At the hybrid DFT (HSE06) level, trigonal CoPd (P-3m1) (remark: doubtful: it includes the strain energy of another functional's geometry) shows an energy of formation of -0.11 eV per atom. According to r2SCAN+SOC, cubic SrPtIn (P213) (remark: doubtful: it includes the strain energy of another functional's geometry) has an energy of formation of -0.77 eV per atom. At the DFT-LDA level, monoclinic ZrSnS2Te2 (Pm) (remark: doubtful: it includes the strain energy of another functional's geometry) shows an energy of formation of -0.74 eV per atom. At the MS0 level, orthorhombic LaTe2S (Cmcm) (remark: doubtful: it includes the strain energy of another functional's geometry) shows an energy of formation of -1.43 eV per atom. At the PET-OMat-S (machine-learned potential) level, BaMo3Te3 (P63/m) shows an energy of formation of -0.63 eV per atom. At the PET-MAD-S 1.6 (machine-learned potential) level, RbNa2P (Pmmn) shows an energy of formation of -0.40 eV per atom. At the hybrid DFT (HSE06) level, monoclinic Ni3PdAu3In2 (Cm) shows an energy of formation of -0.15 eV per atom. At the DFT (r2SCAN) level, orthorhombic MoWSi6C8 (Amm2) (remark: doubtful: the cells may be in different spin or electronic states, so their differences needn't come from the stated change) shows an energy of formation of 0.16 eV per atom. According to DFT (r2SCAN), Ca2IrGaO6 (C2/m) has an energy of formation of -2.15 eV per atom. At the hybrid DFT (HSE06) level, monoclinic AlInBi4Se8 (P2/m) (remark: doubtful: it includes the strain energy of another functional's geometry) shows an energy of formation of -0.37 eV per atom. At the PET-OMat-S (machine-learned potential) level, monoclinic Hf2TaSSe5 (Cm) (remark: doubtful: it includes the strain energy of another functional's geometry) shows an energy of formation of -1.17 eV per atom. At the PBEsol+D3(BJ) level, orthorhombic Ba2Sr3Au2O8 (Fmm2) (remark: doubtful: it includes the strain energy of another functional's geometry) shows an energy of formation of -2.23 eV per atom. At the DFT (PBEsol) level, orthorhombic Al2In2NPAs2 (Pmm2) shows an energy of formation of -0.26 eV per atom. According to MS1, Sc5SiSeS3 (Cm) (remark: doubtful: it includes the strain energy of another functional's geometry) has an energy of formation of -1.66 eV per atom. At the r2SCAN+rVV10 level, Hf3SnTe4 (I4mm) shows an energy of formation of -0.55 eV per atom. According to DFT (r2SCAN), monoclinic Cd2TaNbO7 (Cm) has an energy of formation of -2.41 eV per atom. According to DFT (PBEsol), triclinic Cu4Zn2Si2Te7Se (P1) has an energy of formation of -0.16 eV per atom. According to BEEF-vdW, tetragonal ScTaAu8 (P4/m) has an energy of formation of -0.23 eV per atom. At the WC level, rhombohedral CaZrO3 (calcium zirconium trioxide) (R3c) (remark: doubtful: it includes the strain energy of another functional's geometry) shows an energy of formation of -3.39 eV per atom. As measured, CaZrO3 (Pnma) has a formation enthalpy of -1776 kJ/mol (powder, 298.15 K, hydrofluoric acid solution calorimetry). According to r2SCAN+rVV10, rhombohedral Li4SrBi2 (R-3m) has an energy of formation of -0.79 eV per atom. According to optB88-vdW, orthorhombic ZrTiNb2Si8 (C222) (remark: doubtful: it includes the strain energy of another functional's geometry) has an energy of formation of -0.38 eV per atom. According to SG4, orthorhombic Sc6Cu5Zn (Cmmm) (remark: doubtful: it includes the strain energy of another functional's geometry) has an energy of formation of -0.26 eV per atom. According to DFT (r2SCAN), rhombohedral Sr2Ca2MgIn3 (R3m) has an energy of formation of -0.45 eV per atom. According to hybrid DFT (HSE06), Y2ScHf3Ir6 (Immm) has an energy of formation of -0.99 eV per atom. According to BLYP, tetragonal Ca6SnSiO2 (I4/mmm) (remark: doubtful: it includes the strain energy of another functional's geometry) has an energy of formation of -1.73 eV per atom. At the DFT (r2SCAN) level, monoclinic ZrS2 (zirconium disulphide) (P21/m) shows an energy of formation of -1.80 eV per atom. Measurements on ZrS2 (trigonal, P-3m1) find a formation enthalpy of -569 kJ/mol. At the DFT (PBEsol) level, orthorhombic Mo2Rh4CoNi (Ima2) shows an energy of formation of -0.19 eV per atom. At the DFT (r2SCAN) level, Zr3TiCd2Au2 (P21/m) shows an energy of formation of -0.31 eV per atom. According to SOGGA, rhombohedral In3Ga2As2Sb3 (R3m) (remark: doubtful: it includes the strain energy of another functional's geometry) has an energy of formation of -0.08 eV per atom. At the DFT (PBEsol) level, trigonal CdHgTe2 (P3m1) shows an energy of formation of -0.26 eV per atom. At the optPBE-vdW level, tetragonal Sc2GaSn3 (I41/amd) (remark: doubtful: it includes the strain energy of another functional's geometry) shows an energy of formation of -0.45 eV per atom. At the DFT (r2SCAN) level, monoclinic SnPbGe10S2Se10 (Cm) shows an energy of formation of -0.23 eV per atom.